According to PET-MAD-S 1.6+D3(BJ) (machine-learned potential), InGa2Al3Sb6 in P3m1, #156 (under biaxial strain of -1% in the (11-20) plane) has a lowest zone-center optical phonon frequency (negative if imaginary) of 26.65 cm^-1.
According to BEEF-vdW, KAsS2 in P-3m1, #164 has an electron band mass of 0.23 mₑ.
According to r²SCAN+D4, Ag3PS4 in Pmn21, #31 (under biaxial strain of +0.5% in the (100) plane) has a volume per atom of 21.1 Å3/atom. When unstrained Ag3PS4 (Pmn21) is measured, the volume is 21.32 Å³/atom (diffraction).
At the PET-MAD-S 1.6+D3(BJ) (machine-learned potential) level, TlRhF6 in R-3 shows a bulk modulus of 52 GPa.
At the PBEsol+D3(BJ)-ATM level, RbKLi2Se2 in P4mm, #99 shows a lowest zone-center optical phonon frequency (negative if imaginary) of 82.10 cm^-1, a relative permittivity ε_r (electronic contribution, averaged over directions) of 4.219, a static refractive index n(0) averaged over directions of 2.054 and a birefringence n_∥ − n_⊥ relative to the optic axis of -0.052.
At the MS0 level, ScTi2PtN in I4/mcm, #140 (remark: doubtful: the average over energy may be far from the value at the Fermi level itself, and can even change the other way) shows a mean density of states in a window of roughly ±0.2 eV centred on E_F of 0.363 states/eV per atom.
At the GGA-PBEsol level, RbKBr2F2 in Cmcm, #63 shows a calculated electronic band gap of 2.12 eV.
At the SCAN+rVV10 level, Cd2ZnS3 in P63mc shows a calculated electronic band gap of 1.65 eV.
According to r²SCAN, KAlSbH in R3m, #160 (under biaxial strain of -1% in the (0001) plane) has a volume per atom of 25.7 Å3/atom.
At the AFQMC level, SbGaSSe2 in R3m, #160 shows an atomization energy per atom of 3.253 eV/atom.
According to rev-vdW-DF2, Ca2AuMg in P4/mmm, #123 has a ΔH_f of -0.41 eV/atom.
At the r²SCAN level, Sr2Mg2SiGe in P4mm, #99 shows a lowest zone-center optical phonon frequency (negative if imaginary) of 96.96 cm^-1.
According to HSE, rutile-type RuO2 has a volume per atom of 10.2 Å3/atom. As measured, it has a volume of 10.45 Å³/atom (diffraction).
At the LDA level, AlBiSe in P21/m (remark: doubtful: it includes the strain energy of another functional's geometry) shows a ΔH_f of -0.38 eV/atom.
According to evGW0@r²SCAN, Na3PS3 in R3m has a calculated minimum direct energy gap of 4.541 eV.
At the HSEsol level, BaInSi2Ge in Imm2, #44 shows a mean density of states in a window of roughly ±0.2 eV centred on E_F of 0.289 states/eV per atom.
At the PET-OMAD-S (machine-learned potential) level, Zn2Hg4Se3S3 in P1, #1 shows a lowest zone-center optical phonon frequency (negative if imaginary) of 23.79 cm^-1.
According to PET-OMAD-S (machine-learned potential), Cu3PS4 in P-43m, #215 (remark: without LO-TO splitting) has an ω_max(Γ) of 442 cm^-1. As measured, Cu3PS4 (Pmn21) has a highest zone-centre phonon of 539 cm⁻¹ (298 K, A' mode, IR and Raman).
According to GGA-PBEsol, Mg2Zn3O5 in I4/mmm, #139 (+3% (001) biaxial strain, out-of-plane dimension fixed) has a strain-induced change in total energy of 18.39 meV per atom and a half-trace of the in-plane stress tensor (compression negative) of 9.735 GPa.
According to PET-OMAD-S (machine-learned potential), akimotoite (MgSiO3) (uniaxial [0001] strain of +4.5%, laterally clamped) has a strain-induced change in total energy of 17.88 meV per atom and a σ (uniaxial, tension positive) of 13.67 GPa.
At the MACE-MPA-0 (machine-learned potential) level, Y2AgP2O in C2/m shows a shear modulus (VRH average) of 42.87 GPa, a Young's modulus E in the Hill approximation of 110.2 GPa, a Poisson's ratio (Hill) of 0.285, a speed of sound (longitudinal, polycrystalline) of 5.171 km/s, a transverse wave speed c_T in a polycrystalline solid of 2.836 km/s and a Debye temperature Θ_D from the average sound velocity of 353.5 K.
At the TASK level, Na2CdSnSe4 in I-4, #82 shows a hole conductivity effective mass (directional harmonic mean) of 0.810 mₑ.
According to LDA, Be3Hg2ZnS6 in P3m1, #156 has a ΔH_f of -0.71 eV/atom.
At the GGA-PBEsol level, In2Te in P-3m1, #164 shows a mean density of states in a window of roughly ±0.2 eV centred on E_F of 0.348 states/eV per atom.
At the r²SCAN level, RhAu3 in Pm-3m, #221 shows a mean density of states in a window of roughly ±0.4 eV centred on E_F of 0.941 states/eV per atom, a shear modulus (VRH average) of 22.48 GPa, a Young's modulus E in the Hill approximation of 64.70 GPa, a frequency of the highest optical mode at Γ in the computed cell of 172.1 cm^-1, an enthalpy of mixing ΔH_mix with respect to pure Fm-3m gold and Fm-3m rhodium of 162.2 meV per atom and a Poisson's ratio (Hill) of 0.439.
At the vdW-DF2 level, Mg2Cd3Te5 in I-4m2, #119 shows a volume per atom of 38.6 Å3/atom.
According to RPA@r²SCAN, Rb2Pt in Fm-3m has a ΔH_f of -0.05 eV/atom.
At the r²SCAN level, AgAlSTe in I212121, #24 shows a hole conductivity effective mass (directional harmonic mean) of 0.540 mₑ.
According to HSE, CsRbLi2I4 in Imm2, #44 (under biaxial strain of +1% in the (100) plane) has a calculated electronic band gap of 4.60 eV.
According to GGA-PBEsol, ScRhZnAu in Pmmm, #47 has a ΔH_f of -0.64 eV/atom.
According to r²SCAN, Mg2Zn3S4Se in R3m, #160 has a lowest zone-center optical phonon frequency (negative if imaginary) of 36.90 cm^-1.
According to B1WC, SnHgS2 in C2 has a calculated minimum direct energy gap of 1.359 eV.